{"compound": "monoclinic Au2 Pd6 Re1", "space_group": "No. 12", "system": "+1% biaxial strain in the (010) plane", "method": "r²SCAN", "volume per atom [Å3/atom]": 15.4}
{"compound": "rhombohedral Bi1 Cs1 In1 K1", "space_group": "No. 160", "system": "at 1 GPa", "method": "GGA-PBEsol", "volume per atom [Å3/atom]": 39.5}
{"compound": "Sc7Ge2Te2", "space_group": "Imm2", "system": "+0.75% uniaxial strain along [001]", "method": "GGA-PBEsol", "volume per atom [Å3/atom]": 21.7}
{"compound": "monoclinic Co2 Cu1 Fe1 Ge8 La4", "space_group": "No. 8", "system": "at 2.5 GPa", "method": "SevenNet-0 (machine-learned potential)", "volume per atom [Å3/atom]": 19.2}
{"compound": "orthorhombic Ba1 O3 V1", "space_group": "No. 65", "method": "r²SCAN", "volume per atom [Å3/atom]": 12.1}
{"compound": "orthorhombic indium antimonide (InSb)", "space_group": "No. 63", "system": "+1% biaxial strain in the (100) plane", "method": "DFT-LDA", "volume per atom [Å3/atom]": 27.6, "expt.": "unstrained InSb (F-43m): volume 33.98 Å³/atom (diffraction)"}
{"compound": "cubic Pu1 Rh3", "space_group": "No. 221", "system": "+3.6% biaxial strain in the (111) plane", "method": "HSE", "remark": "doubtful: the cells may be in different spin or electronic states, so their differences needn't come from the stated change", "volume per atom [Å3/atom]": 16.7, "expt.": "unstrained Pu1 Rh3 (Pm-3m): volume 16.11 Å³/atom (diffraction)"}
{"compound": "monoclinic C18H16O2", "space_group": "No. 14", "method": "r²SCAN+D3(BJ)", "volume per atom [Å3/atom]": 8.7}
{"compound": "Pb2InNbO6", "space_group": "Fm-3m", "method": "MS0", "volume per atom [Å3/atom]": 13.9}
{"compound": "tetragonal Cd2 Hg2 Se5 Zn1", "space_group": "No. 119", "method": "r²SCAN", "volume per atom [Å3/atom]": 27.9}
{"compound": "monoclinic S4 Sn1 Zr1", "space_group": "No. 12", "method": "DFT-LDA", "volume per atom [Å3/atom]": 21.5}
{"compound": "trigonal Se6 Sn1 Ti1 Zr1", "space_group": "No. 149", "method": "rev-vdW-DF2", "volume per atom [Å3/atom]": 24.5}
{"compound": "orthorhombic Mo1 Nb6 Pd1", "space_group": "No. 65", "method": "PET-OMAD-S (machine-learned potential)", "volume per atom [Å3/atom]": 16.9}
{"compound": "CsRbOsCl4Br2", "space_group": "I-4m2", "method": "PET-OMat-S (machine-learned potential)", "volume per atom [Å3/atom]": 32.8}
{"compound": "coloradoite (mercury telluride)", "method": "r²SCAN", "volume per atom [Å3/atom]": 35.6, "expt.": "volume 33.85 Å³/atom (diffraction)"}
{"compound": "monoclinic bismuth telluride (Bi2Te3)", "space_group": "No. 12", "method": "r²SCAN+D3(BJ)", "volume per atom [Å3/atom]": 35.6, "expt.": "Bi2Te3 (R-3m): volume 33.87 Å³/atom (diffraction)"}
{"compound": "tetragonal Cu1 Rh8", "space_group": "No. 139", "method": "HSE", "volume per atom [Å3/atom]": 13.4}
{"compound": "orthorhombic S1 Se1 Sn1", "space_group": "No. 36", "method": "HSE06+D3", "volume per atom [Å3/atom]": 25.1}
{"compound": "CuBi2S3F", "space_group": "P21/m", "method": "GGA-PBEsol", "volume per atom [Å3/atom]": 19.6}
{"compound": "orthorhombic Ba3 Ga2 Ge2", "space_group": "No. 71", "system": "-2.4% biaxial strain in the (001) plane", "method": "MACE-MPA-0 (machine-learned potential)", "volume per atom [Å3/atom]": 30.5}
{"compound": "orthorhombic C2 Cu1 K2 O6", "space_group": "No. 43", "system": "at 9 GPa", "method": "r²SCAN+D3(BJ)", "volume per atom [Å3/atom]": 11.5, "expt.": "C2 Cu1 K2 O6 (Fdd2) at ambient pressure: volume 14.11 Å³/atom (diffraction)"}
{"compound": "rhombohedral Co2 Ga4 Sc1", "space_group": "No. 166", "method": "r²SCAN+rVV10", "volume per atom [Å3/atom]": 14.3}
{"compound": "orthorhombic C4 Cr1 Mo2 W1", "space_group": "No. 25", "system": "Pmm2 order with 67% unlike pairs", "method": "GGA-PBEsol", "volume per atom [Å3/atom]": 9.7}
{"compound": "UNi2P2", "space_group": "P4/nmm", "method": "GGA-PBEsol", "volume per atom [Å3/atom]": 13.8}
{"compound": "monoclinic lead oxalate (PbC2O4)", "space_group": "No. 15", "system": "-0.8% biaxial strain in the (010) plane", "method": "r²SCAN+rVV10", "volume per atom [Å3/atom]": 12.8}
{"compound": "beta-magnesium orthosilicate", "system": "at 20 GPa", "method": "GGA-PBEsol", "volume per atom [Å3/atom]": 8.8, "expt.": "Mg2SiO4 (Imma) at ambient pressure: volume 9.63 Å³/atom (diffraction)"}
{"compound": "triclinic Hf3 Pt1 Se8", "space_group": "No. 1", "system": "-2% biaxial strain in the (001) plane", "method": "r²SCAN+D3(BJ)", "volume per atom [Å3/atom]": 23.6}
{"compound": "orthorhombic Fe1 Mo1 V6", "space_group": "No. 65", "method": "MACE-MPA-0 (machine-learned potential)", "volume per atom [Å3/atom]": 13.3}
{"compound": "TeCl4", "space_group": "I41/amd", "method": "r²SCAN+D3(BJ)", "volume per atom [Å3/atom]": 29.3, "expt.": "TeCl4 (C2/c): volume 30.23 Å³/atom (diffraction)"}
{"compound": "trigonal Al2 B1 In3 P6", "space_group": "No. 156", "method": "MACE-MPA-0 (machine-learned potential)", "volume per atom [Å3/atom]": 22.2}
{"compound": "orthorhombic tantalum pentoxide (Ta2O5)", "space_group": "No. 55", "system": "-1% uniaxial strain along [100]", "method": "PET-OMAD-S+D3(BJ) (machine-learned potential)", "volume per atom [Å3/atom]": 16.6, "expt.": "unstrained Ta2O5 (Pmmm): volume 12.73 Å³/atom (diffraction)"}
{"compound": "ZrTa3Si2C6", "space_group": "P3m1", "method": "MS-PBEl", "volume per atom [Å3/atom]": 13.3}